HLE17 run on zinc telluride (P6_422) finished: mh* (harmonic average over directions) = 0.191 m0 [experimental value: ZnTe (zincblende, F-43m): hole mass 0.6 m_e]
DFT (r2SCAN) run on B2Al3As4Sb (Imm2) finished: density = 4.316 g/cc, average nearest-neighbor distance ⟨dNN⟩ = 2.303 Å, length of lattice vector a = 3.791 Å, b = 3.814 Å, c = 27.89 Å, mean distance between the boron site and the 4 closest atoms = 2.238 Å
rVV10 run on C18H8N4O2 (C2/m), 4 GPa finished: calculated Eg = 1.15 eV
DFT (PBEsol) run on BaYAgSe3 (Cmcm), (001) biaxial strain, ε = +1% finished: elastic strain energy = 1.467 meV atom⁻¹, mean in-plane stress σ∥ (positive = tensile) = 1.020 GPa
MACE-MPA-0 (machine-learned potential) run on Hf2Fe2In (P4/mbm) (remark: without LO-TO splitting) finished: highest Γ-point phonon frequency = 225 cm^-1
DFT (r2SCAN) run on chromium(III) selenide (P-31c) finished: V/N = 20.4 Å^3/atom [experimental value: Cr2Se3 (R-3): volume 19.49 Å³/atom (diffraction)]
DFT (PBEsol) run on La5ZnPb3 (P6_3/mcm), under biaxial strain of +1.6% in the (0001) plane, other dimensions fixed finished: density of states within about 0.4 eV of the Fermi energy = 1.143 states/eV per atom, elastic strain energy = 6.639 meV atom⁻¹, mean in-plane stress σ∥ (positive = tensile) = 2.114 GPa
DFT (r2SCAN) run on Ca3STe2 (P-3m1) finished: C13 = 29.30 GPa, C33 = 78.19 GPa, C44 = 36.55 GPa, Poisson's ratio νH in the Hill approximation = 0.229, longitudinal sound velocity vl (polycrystalline) = 4.702 km s⁻¹, shear sound speed (polycrystalline) = 2.788 km s⁻¹
DFT (PBEsol) run on CoFeBi2O8 (Cmmm) finished: net spin moment = 0.35 Bohr magnetons per atom
hybrid DFT (HSE06) run on bismuth ferrite (P4mm), uniaxial strain ε = +3% along [100] finished: net spin moment = 0.00 Bohr magnetons per atom [experimental value: BiFeO3 (perovskite): saturation moment per atom 0.01 μB (in a saturating field, 5 K, weak ferromagnetism of canted antiferromagnet, epitaxial film, SQUID magnetometry)]
PET-OMAD-S+D3(BJ) (machine-learned potential) run on sodium yttrium chloride (R-3) finished: V/N = 25.1 Å^3/atom [experimental value: Na3YCl6 (P21/c): volume 25.23 Å³/atom (293 K, diffraction)]
SOGGA run on SnW2Se8 (P-3m1) finished: density of states within about 0.4 eV of the Fermi energy = 0.593 states/eV per atom
DFT (LDA) run on Sn2PtS6 (P-3m1) finished: mh* (harmonic average over directions) = 2.218 m0
MACE-MPA-0 (machine-learned potential) run on Lu5TiZn6 (Immm), in the Y5TiZn6 lattice finished: incompressibility = 49 GPa
r²SCAN+D3(BJ) run on CO2 (Pnma), at 0.5 GPa finished: V/N = 13.1 Å^3/atom [experimental value: CO2 (Pa-3) at ambient pressure: volume 14.82 Å³/atom (150 K, diffraction)]
B3PW91 run on C2H8CoN2O4Te2 (P2_1/c), 8 GPa finished: calculated Eg = 1.90 eV
DFT (r2SCAN) run on Rh2Pd7 (Fmmm) (remark: doubtful) finished: net spin moment = 0.68 Bohr magnetons per atom
hybrid DFT (HSE06) run on barium tungstate (Cmcm) (remark: doubtful: it includes the strain energy of another functional's geometry) finished: ΔHf = -2.57 eV per atom [experimental value: BaWO4 (I41/a): formation enthalpy -407.7 kcal/mol (298 K)]
DFT (PBEsol) run on SrCu3Ge4O12 (Im-3), in the SrCu3Sn4O12 lattice (remark: doubtful: two programs disagree under PBEsol) finished: Hill shear modulus = 48.86 GPa, E_VRH = 125.3 GPa, C11 = 162.6 GPa, C12 = 62.80 GPa, C44 = 48.18 GPa, Poisson's ratio νH in the Hill approximation = 0.283
PBE0 run on Mg5BeNiS8 (Immm) finished: V/N = 17.3 Å^3/atom
DFT (PBEsol) run on Ag4Al3 (I4mm) (remark: doubtful) finished: density of states within about 0.2 eV of the Fermi energy = 0.373 states/eV per atom
PET-OMat-S (machine-learned potential) run on MnIr2Ge (Fm-3m) finished: V/N = 14.4 Å^3/atom
DFT (PBEsol) run on MgYPd (P6_3/mmc) finished: density of states within about 0.2 eV of the Fermi energy = 0.755 states/eV per atom, energy relative to the P-62m phase = 81.27 meV atom⁻¹
HSE06+D3(BJ) run on C8H7BrO2 (P-1), (001) biaxial strain, ε = -2% (remark: doubtful) finished: mh* (harmonic average over directions) = 2.667 m0